Computed values

Calculations on Nb2Zr3N5 (100) (#12) (18.4 Å slab) with DFT-HSE06 (remark: doubtful: it includes the strain energy of another functional's geometry) yield a γ_surf of 2.50 J/m². Calculations on Cd5S4Te (100) (#119) (4.2 Å slab) with DFT-HSE06 yield a valence band maximum below the vacuum level of 5.75 eV. Calculations on a sheet of CrSCl (#59) (2 monolayers) with vdW-DF yield an electron affinity of 6.06 eV. Calculations on Zn substituting for Al in AuAl (I4/mcm) (1 in 16) with DFT-r2SCAN yield a ΔE_sub of 0.65 eV. With DFT-HSE06, we obtain for a neutral Al vacancy in Al3MnBa (#221) (40 atoms per supercell) (remark: doubtful) a total magnetic moment per cell of 13.8 μ_B and a largest on-site spin moment of 3.356 μ_B. Calculations on the (100) surface of Sr2InSn (P21/m) (18.7 Å film) with DFT-PBEsol yield a density of states within about 0.2 eV of the Fermi energy of 0.608 states/eV per atom. With DFT-r2SCAN, we obtain for the (11-20) surface of NiAs-type MgTe (P63/mmc) (6.3 Å film) a γ_surf of 0.51 J/m². With DFT-r2SCAN, we obtain for wilkmanite (Ni3Se4) (#12) a V/N of 16.6 Å³/atom. In experiments on it, the volume is 16.79 Å³/atom (diffraction).